First-principles data

With SevenNet-0 (machine-learned potential), we obtain for the neutral cadmium self-interstitial in ordered CdS0.5Se0.5 in R-3m (28-atom cell, from the pure elements) an E_f of 1.5 eV.

Calculations on CsK2TeH in P4/mmm with PET-OMat-S (machine-learned potential) (remark: doubtful: the cell and its end members may not have kept one structure) yield a ΔE_mix vs. Pm-3m K3TeH and Pm-3m Cs3TeH of 33.60 meV atom⁻¹.

Calculations on BaGa2H2 in P-3m1 with PBEsol+D3 yield an average DOS within approximately ±0.4 eV of the Fermi level of 0.072 states/eV per atom.

Measurements on PbTe (Fm-3m) find a volume of 33.73 Å³/atom (diffraction). Calculations on B1 lead(II) telluride with DFT-LDA yield a volume of 32 Å^3/atom.

Calculations on TiNiGeV(100) in Pmn2_1 (8.4 Å film) with optB86b-vdW (remark: doubtful: it includes the strain energy of another functional's geometry) yield a surface formation energy of 2.0 J/m^2.

With GGA-PBE, we obtain for Pt2Mo-type VNi2 in Immm an average DOS within approximately ±0.2 eV of the Fermi level of 0.894 states/eV per atom and a Fermi velocity averaged over the Fermi surface of 3.329 10⁵ m/s.

In experiments on EuCo2As2 (I4/mmm), the saturation moment per atom is 1.406 μB (ThCr2Si2-type tetragonal, 2 K, high-field magnetisation). Calculations on EuCo2As2 in I4/mmm with GGA-PBEsol yield a net spin moment of 1.6 μ_B/atom.

Calculations on willemite-II Si3N4 in I-43d with DFT-LDA yield an a-axis length of 6.426 Å.

With GGA-PBEsol, we obtain for the neutral indium vacancy (11-fold site) in In2Bi in P-6m2 (27-atom cell) an average outward movement of the atoms coordinating the defect site of -0.008 Å and a greatest distance moved by any host atom of 1.689 Å.

Calculations on the neutral arsenic vacancy (next to 2 Al and 2 Ga) in GaAl2As3 in Imm2 (30-atom cell) with GGA-PBEsol (remark: doubtful) yield a total spin moment ms of the cell of 0.330 μ_B and a maximum local spin moment of 0.035 μ_B.

In the lab, ThCo2Si2 (I4/mmm) shows a = 4.015, c = 9.76 Å (diffraction). Calculations on ThCo2Si2 in I4/mmm with GGA-PBEsol yield an a-axis length of 3.991 Å and a cell length c of 9.571 Å.

In experiments on Sr2NiTeO6 (C2/m), the optical gap is 3.97 eV (at room temperature, by diffuse reflectance, on a powder). With HSE, we obtain for a potassium atom occupying a strontium lattice site in Sr2NiTeO6 in I4/m (1 in 10) (remark: not the ground state) a calculated largest Eg near the Fermi energy of 3.229 eV, a calculated HOMO-LUMO energy gap ΔEHL of 0.000 eV, a total spin moment ms of the cell of 9 μ_B and a maximum local spin moment of 1.665 μ_B.